Simulation summary

Calculations on Mn5Si (space group Cmmm) (at 8 GPa) with OFR2 yield a density of states within about 0.2 eV of the Fermi energy of 1.083 states/eV per atom, a spin polarization near E_F of 35.66 % and a largest local magnetic moment (spin contribution) of 2.158 μ_B.

With HSE06 hybrid DFT, we obtain for Pb2Se6SnTa3 (space group P-62m) a B_0 of 62 GPa.

Calculations on AlAuS2 (space group I-42d) with DD-PBE0 yield a theoretical bandgap of 1.9 eV.

Calculations on LiNbO3-type MgTiO3 (space group R3c) (+1% uniaxial strain along [11-20]) with DD-r2SCANH yield a theoretical bandgap of 5.8 eV. Experiment gives unstrained MgTiO3 (geikielite, R-3) a band gap of 3.7 eV.

With rev-vdW-DF2, we obtain for GaIn2N4Y (space group P3m1) (remark: doubtful: it includes the strain energy of another functional's geometry) a heat of formation of -0.5 eV atom⁻¹.

Calculations on ordered InSe0.75S0.25 (space group R3m) (+0.5% uniaxial strain along [11-20]) with r2SCAN+D3(BJ) yield a lowest q = 0 optical phonon frequency ν_opt (minus sign if imaginary) of 18.21 cm⁻¹.

Calculations on GaO3Si (space group P-31m) (+1.5% shear strain between [0001] and [11-20]) with BEEF-vdW yield a theoretical bandgap of 3.5 eV.

With r2SCAN+rVV10, we obtain for Ru2Pd4NiPtGe4 (space group I-42m) a heat of formation of -0.3 eV atom⁻¹.

Calculations on AlAu2 (space group P-62m) with r2SCAN meta-GGA yield a heat of formation of -0.3 eV atom⁻¹. Experiment gives AlAu2 (γ) a formation enthalpy of -104.7 kJ/mol, or -0.3617 eV/atom.

Calculations on magnesium ditantalate (MgTa2O6) (space group C2/m) with DFT (PBEsol) yield a lowest q = 0 optical phonon frequency ν_opt (minus sign if imaginary) of -93.76 cm⁻¹ and a directionally averaged long-wavelength refractive index of 2.040. When MgTa2O6 (P42/mnm) is measured, the refractive index is 2.07 (in the basal plane, direct focusing in a polarizing microscope).

Calculations on Cd5CuPd2 (space group Cmmm) with r2SCAN meta-GGA yield a cell volume per atom of 17 Å^3/atom.

Calculations on KLaO2 (space group P63/mmc) with r2SCAN+D3(BJ)-ATM yield a CBM effective mass of 0.98 m₀.

With PET-MAD-S 1.6 (machine-learned potential), we obtain for AgTi2V (space group P42/mmc) a G_H of 52.04 GPa, a Young's modulus (Voigt–Reuss–Hill average) of 137.8 GPa, a C11 of 222.1 GPa, a C12 of 77.85 GPa, a C13 of 82.11 GPa and a C33 of 246.4 GPa.

Calculations on Na2S2ScSe2Y (space group P2/m) with MACE-MPA-0 (machine-learned potential) yield a B_0 of 41 GPa.

Calculations on zinc zirconate (ZnZrO3) (space group Pnma) with HSE03 yield a theoretical min. direct gap of 4.596 eV.

Calculations on Al5Rh3Ru2 (space group P4/mmm) with optB86b-vdW (remark: doubtful: it includes the strain energy of another functional's geometry) yield a heat of formation of -0.9 eV atom⁻¹.

Calculations on GePbSi3 (space group R3m) with r2SCAN meta-GGA yield a cell volume per atom of 24 Å^3/atom.

With SOGGA, we obtain for AlGa2InN6Sc2 (space group Pm) a cell volume per atom of 10 Å^3/atom.

With DD-r2SCANH, we obtain for Ga2In3N8Sc3 (space group P2/m) (+2.4% biaxial strain in the (010) plane, other dimensions held) a theoretical bandgap of 2.1 eV.

Calculations on Fe2Co (space group I4/mmm) with DFT (PBEsol) yield a net magnetic moment μ of 2.3 μ_B/atom.

Calculations on MoPt (space group Amm2) with DFT (PBEsol) yield a heat of formation of -0.3 eV atom⁻¹.

Calculations on AsCd2O6Y (space group R3) with DD-RSH-CAM yield a theoretical bandgap of 4.8 eV.

With SCAN, we obtain for RhCuAl6 (space group Fm-3m) a cell volume per atom of 14 Å^3/atom.

Calculations on SnGe2SiO8 (space group P-4) with HSE06 hybrid DFT yield a CBM effective mass of 0.58 m₀.

With r2SCAN meta-GGA, we obtain for CaAu2Ge2 (space group I4/mmm) a cell volume per atom of 20 Å^3/atom. In the lab, it shows a volume of 20.08 Å³/atom (diffraction).

With DFT (PBEsol), we obtain for K2PtS2 (space group Immm) a mean high-frequency relative permittivity of 5.562 and a directionally averaged long-wavelength refractive index of 2.358.

With BLYP, we obtain for O6Ti2W (space group C2) a net magnetic moment μ of 0.1 μ_B/atom.

Calculations on Li4Al4Si3Ge (space group P-43m) with DFT (PBEsol) yield a theoretical bandgap of 0.0 eV.

Calculations on Sc4S (space group R-3m) (at 1 GPa) with DFT-LDA yield a theoretical bandgap of 0.0 eV.

With DFT-LDA, we obtain for AuCsS (space group Cmcm) a theoretical bandgap of 1.5 eV.

With r2SCAN meta-GGA, we obtain for PtTaZr (space group P4/nmm) a cell volume per atom of 19 Å^3/atom.

Calculations on SSeW (space group P-3m1) with PBEsol on HSE06 bands + spin-orbit coupling yield an electron mobility (directional average, 300 K) of 204.3 cm² V⁻¹ s⁻¹, an in-plane (basal) electron mobility at 300 K of 204.2 cm² V⁻¹ s⁻¹, an electron mobility (∥ c, 300 K) of 204.6 cm² V⁻¹ s⁻¹, an average in-plane electron mobility at 300 K (strain plane) of 204.2 cm² V⁻¹ s⁻¹, an out-of-plane electron mobility at 300 K under in-plane strain of 204.6 cm² V⁻¹ s⁻¹ and a directionally averaged hole mobility at 300 K of 323.7 cm² V⁻¹ s⁻¹.